Computed values

| compound | space group | case | method | result | experimental value |
|---|---|---|---|---|---|
| Lu2TeS2 | Immm | temperature: 300 | Boltzmann equation in PET-MAD, on a structure that the potential relaxed and DFT didn't | Tr(κ_L)/3 at room temperature (BTE, ML interatomic potential) 3.90 W/(m·K); phonon thermal conductivity in the direction of highest conductivity at room temperature from Boltzmann transport calculations with an ML potential 5.67 W/(m·K); lowest directional lattice thermal conductivity at room temperature from the Boltzmann transport equation with a machine-learning interatomic potential 2.08 W/(m·K); κ_L anisotropy (max/min) at room temperature from the phonon BTE with an ML potential 2.72; isotropic average of κ_l at room temperature in the absence of isotopic disorder (MLFF-based Boltzmann transport calculation) 3.94 W/(m·K); average phonon linewidth as a percentage of frequency at room temperature from a BTE calculation with a machine learning potential (MLP) 2.75 % | - |
| tetragonal GeK2MgS4 | I-42m, tetragonal | temperature: 300 | Boltzmann equation in PET-MAD, on a structure that the potential relaxed and DFT didn't | Tr(κ_L)/3 at room temperature (BTE, ML interatomic potential) 1.95 W/(m·K); phonon thermal conductivity in the direction of highest conductivity at room temperature from Boltzmann transport calculations with an ML potential 3.33 W/(m·K); lowest directional lattice thermal conductivity at room temperature from the Boltzmann transport equation with a machine-learning interatomic potential 1.25 W/(m·K); κ_L anisotropy (max/min) at room temperature from the phonon BTE with an ML potential 2.65; isotropic average of κ_l at room temperature in the absence of isotopic disorder (MLFF-based Boltzmann transport calculation) 1.97 W/(m·K); average phonon linewidth as a percentage of frequency at room temperature from a BTE calculation with a machine learning potential (MLP) 3.19 % | - |
| Ba3Gd4O9 | R3 | temperature: 300 | Boltzmann equation in PET-OMat, on a structure that the potential relaxed and DFT didn't | Tr(κ_L)/3 at room temperature (BTE, ML interatomic potential) 1.68 W/(m·K); isotropic average of κ_l at room temperature in the absence of isotopic disorder (MLFF-based Boltzmann transport calculation) 1.68 W/(m·K); average phonon linewidth as a percentage of frequency at room temperature from a BTE calculation with a machine learning potential (MLP) 4.99 %; wave-like tunneling fraction of κ_L at room temperature from the Boltzmann transport equation with a machine learning potential 28.58 %; relative contribution of four-phonon processes to the scattering of heat-carrying modes at room temperature, from the Boltzmann transport equation with a machine-learned potential 10.3 %; Λ at κ_cum/κ_L = 0.5 (MLP-based phonon BTE, 300 K) 12.1 nm | - |
| orthorhombic F2V | Pnma, orthorhombic | temperature: 300 | Boltzmann equation in PET-OMat, on a structure that the potential relaxed and DFT didn't | Tr(κ_L)/3 at room temperature (BTE, ML interatomic potential) 11.52 W/(m·K); phonon thermal conductivity in the direction of highest conductivity at room temperature from Boltzmann transport calculations with an ML potential 21.80 W/(m·K); lowest directional lattice thermal conductivity at room temperature from the Boltzmann transport equation with a machine-learning interatomic potential 5.74 W/(m·K); κ_L anisotropy (max/min) at room temperature from the phonon BTE with an ML potential 3.79; isotropic average of κ_l at room temperature in the absence of isotopic disorder (MLFF-based Boltzmann transport calculation) 11.52 W/(m·K); average phonon linewidth as a percentage of frequency at room temperature from a BTE calculation with a machine learning potential (MLP) 1.20 % | - |
| tetragonal Ag2MgSnTe4 | I-42m, tetragonal | temperature: 300 | Boltzmann equation in PET-MAD, on a structure that the potential relaxed and DFT didn't | Tr(κ_L)/3 at room temperature (BTE, ML interatomic potential) 1.47 W/(m·K); phonon thermal conductivity in the direction of highest conductivity at room temperature from Boltzmann transport calculations with an ML potential 1.56 W/(m·K); lowest directional lattice thermal conductivity at room temperature from the Boltzmann transport equation with a machine-learning interatomic potential 1.30 W/(m·K); κ_L anisotropy (max/min) at room temperature from the phonon BTE with an ML potential 1.20; isotropic average of κ_l at room temperature in the absence of isotopic disorder (MLFF-based Boltzmann transport calculation) 1.49 W/(m·K); average phonon linewidth as a percentage of frequency at room temperature from a BTE calculation with a machine learning potential (MLP) 3.71 % | - |
| rhombohedral AlB2Lu2O12SbSi | R3, rhombohedral | temperature: 300 | Boltzmann equation in PET-MAD, on a structure that the potential relaxed and DFT didn't | Tr(κ_L)/3 at room temperature (BTE, ML interatomic potential) 7.37 W/(m·K); phonon thermal conductivity in the direction of highest conductivity at room temperature from Boltzmann transport calculations with an ML potential 7.78 W/(m·K); lowest directional lattice thermal conductivity at room temperature from the Boltzmann transport equation with a machine-learning interatomic potential 6.55 W/(m·K); κ_L anisotropy (max/min) at room temperature from the phonon BTE with an ML potential 1.19; isotropic average of κ_l at room temperature in the absence of isotopic disorder (MLFF-based Boltzmann transport calculation) 7.40 W/(m·K); average phonon linewidth as a percentage of frequency at room temperature from a BTE calculation with a machine learning potential (MLP) 1.11 % | - |
| tetragonal F4NaY | P4/nbm, tetragonal | temperature: 300 | Boltzmann equation in PET-MAD, on a structure that the potential relaxed and DFT didn't | Tr(κ_L)/3 at room temperature (BTE, ML interatomic potential) 3.30 W/(m·K); phonon thermal conductivity in the direction of highest conductivity at room temperature from Boltzmann transport calculations with an ML potential 4.21 W/(m·K); lowest directional lattice thermal conductivity at room temperature from the Boltzmann transport equation with a machine-learning interatomic potential 1.48 W/(m·K); κ_L anisotropy (max/min) at room temperature from the phonon BTE with an ML potential 2.85; isotropic average of κ_l at room temperature in the absence of isotopic disorder (MLFF-based Boltzmann transport calculation) 3.30 W/(m·K); average phonon linewidth as a percentage of frequency at room temperature from a BTE calculation with a machine learning potential (MLP) 5.00 % | - |
| hexagonal BiCs2Na | P6_3/mmc, hexagonal | temperature: 300 | Boltzmann equation in PET-MAD, on a structure that the potential relaxed and DFT didn't | Tr(κ_L)/3 at room temperature (BTE, ML interatomic potential) 0.84 W/(m·K); phonon thermal conductivity in the direction of highest conductivity at room temperature from Boltzmann transport calculations with an ML potential 0.87 W/(m·K); lowest directional lattice thermal conductivity at room temperature from the Boltzmann transport equation with a machine-learning interatomic potential 0.78 W/(m·K); κ_L anisotropy (max/min) at room temperature from the phonon BTE with an ML potential 1.11; isotropic average of κ_l at room temperature in the absence of isotopic disorder (MLFF-based Boltzmann transport calculation) 0.84 W/(m·K); average phonon linewidth as a percentage of frequency at room temperature from a BTE calculation with a machine learning potential (MLP) 2.15 % | - |
| sulvanite-type Cu3Se4V | - | temperature: 300, grain: 50 | Boltzmann equation in PET-MAD, on a structure that the potential relaxed and DFT didn't | Tr(κ_L)/3 at room temperature (BTE, ML interatomic potential) 6.74 W/(m·K); phonon thermal conductivity in the direction of highest conductivity at room temperature from Boltzmann transport calculations with an ML potential 6.74 W/(m·K); lowest directional lattice thermal conductivity at room temperature from the Boltzmann transport equation with a machine-learning interatomic potential 6.74 W/(m·K); κ_L anisotropy (max/min) at room temperature from the phonon BTE with an ML potential 1.00; isotropic average of κ_l at room temperature in the absence of isotopic disorder (MLFF-based Boltzmann transport calculation) 6.84 W/(m·K); average phonon linewidth as a percentage of frequency at room temperature from a BTE calculation with a machine learning potential (MLP) 1.55 % | thermal conductivity = 7.07 W/(m K) (polycrystal, 99% dense, 323 K, less the electrons' part, laser flash with Dulong-Petit heat capacity) |
| rhombohedral Cu3In6SiTe13Tl | R3, rhombohedral | temperature: 300 | Boltzmann equation in PET-MAD, on a structure that the potential relaxed and DFT didn't | Tr(κ_L)/3 at room temperature (BTE, ML interatomic potential) 0.22 W/(m·K); phonon thermal conductivity in the direction of highest conductivity at room temperature from Boltzmann transport calculations with an ML potential 0.25 W/(m·K); lowest directional lattice thermal conductivity at room temperature from the Boltzmann transport equation with a machine-learning interatomic potential 0.20 W/(m·K); κ_L anisotropy (max/min) at room temperature from the phonon BTE with an ML potential 1.27; isotropic average of κ_l at room temperature in the absence of isotopic disorder (MLFF-based Boltzmann transport calculation) 0.22 W/(m·K); average phonon linewidth as a percentage of frequency at room temperature from a BTE calculation with a machine learning potential (MLP) 6.60 % | - |
| rhombohedral Ag3Cd3Ga11Te20 | R3, rhombohedral | temperature: 300 | Boltzmann equation in PET-MAD, on a structure that the potential relaxed and DFT didn't | Tr(κ_L)/3 at room temperature (BTE, ML interatomic potential) 0.74 W/(m·K); phonon thermal conductivity in the direction of highest conductivity at room temperature from Boltzmann transport calculations with an ML potential 0.84 W/(m·K); lowest directional lattice thermal conductivity at room temperature from the Boltzmann transport equation with a machine-learning interatomic potential 0.69 W/(m·K); κ_L anisotropy (max/min) at room temperature from the phonon BTE with an ML potential 1.22; isotropic average of κ_l at room temperature in the absence of isotopic disorder (MLFF-based Boltzmann transport calculation) 0.74 W/(m·K); average phonon linewidth as a percentage of frequency at room temperature from a BTE calculation with a machine learning potential (MLP) 3.15 % | - |
| cubic Li3Nb4RhRu3Sn4 | P-43m, cubic | temperature: 300 | Boltzmann equation in PET-MAD, on a structure that the potential relaxed and DFT didn't | Tr(κ_L)/3 at room temperature (BTE, ML interatomic potential) 5.76 W/(m·K); phonon thermal conductivity in the direction of highest conductivity at room temperature from Boltzmann transport calculations with an ML potential 5.76 W/(m·K); lowest directional lattice thermal conductivity at room temperature from the Boltzmann transport equation with a machine-learning interatomic potential 5.76 W/(m·K); κ_L anisotropy (max/min) at room temperature from the phonon BTE with an ML potential 1.00; isotropic average of κ_l at room temperature in the absence of isotopic disorder (MLFF-based Boltzmann transport calculation) 5.88 W/(m·K); average phonon linewidth as a percentage of frequency at room temperature from a BTE calculation with a machine learning potential (MLP) 0.81 % | - |